formula & symmetry & observed & functional & result \\
\hline
Cs4Rb6K4Si4Te3F24 & R-3m & - & HSE & computed least direct gap 3.17 eV; computed band gap with spin-orbit coupling 2.80 eV \\
Na2Zn11S12 & P42/nmc & - & HSE & computed least direct gap 3.17 eV \\
beta-hafnium molybdate & - & - & HSE & computed least direct gap 4.45 eV; computed band gap with spin-orbit coupling 4.38 eV \\
BaCaGeO4 & Pnma & - & HSE & computed least direct gap 5.17 eV \\
CoGa3O6 & P21/m & - & r²SCAN+U & computed least direct gap 2.76 eV \\
PbTeSe3 & R3c & - & HSE & computed least direct gap 1.10 eV \\
LiCu2MgAlTe4 & Pnma & - & HSE & computed least direct gap 2.03 eV \\
BaAl2O(BO3)2 & R32 & optical gap 6.19 eV & HSE & computed least direct gap 6.43 eV; computed band gap with spin-orbit coupling 6.38 eV \\
WTeSe & Pnnm & - & HSE & computed least direct gap 1.40 eV; computed band gap with spin-orbit coupling 1.13 eV \\
Cs2SnTe3 & Cmce & - & HSE & computed least direct gap 1.76 eV \\
Ca3TiO5 & P4/mmm & - & HSE & computed least direct gap 3.78 eV \\
Rb3SnBr6 & R-3 & - & HSE & computed least direct gap 1.28 eV; computed band gap with spin-orbit coupling 1.06 eV \\
Sr3MgBe5As6 & P31m & - & r²SCANh & computed least direct gap 2.24 eV; computed band gap with spin-orbit coupling 1.37 eV; density 4.30 g/cm³; energy above competing phases 43 meV/atom \\
sodium bismuthate & P-1 & - & HSE & computed least direct gap 2.65 eV \\
CuAlO(OH)2 & P21 & - & HSE & computed least direct gap 4.52 eV \\
LiInGeSe4 & I-4 & - & HSE & computed least direct gap 2.87 eV; computed band gap with spin-orbit coupling 2.76 eV \\
ullmannite-type IrSbSe & - & - & HSE & computed least direct gap 2.07 eV; computed band gap with spin-orbit coupling 1.82 eV \\
La3Bi5O12 & P-1 & - & r²SCAN+U & computed least direct gap 2.29 eV \\
gadolinium zirconate & Ama2 & - & HSE & computed least direct gap 5.32 eV \\
HgCd4TeSe4 & I-4 & - & HSE & computed least direct gap 1.13 eV \\
Cs3HI2 & Amm2 & - & HSE & computed least direct gap 3.98 eV \\
LiLa2AsO6 & R-3 & - & HSE & computed least direct gap 6.25 eV; density 6.65 g/cm³; energy above competing phases 36 meV/atom \\
Bi3CuGe5MoO18 & P1 & - & r²SCANh & computed least direct gap 1.82 eV; computed band gap with spin-orbit coupling 1.74 eV; density 5.34 g/cm³; energy above competing phases 117 meV/atom \\
In3SbSe3 & Pnma & - & HSE & computed least direct gap 1.58 eV; computed band gap with spin-orbit coupling 1.03 eV \\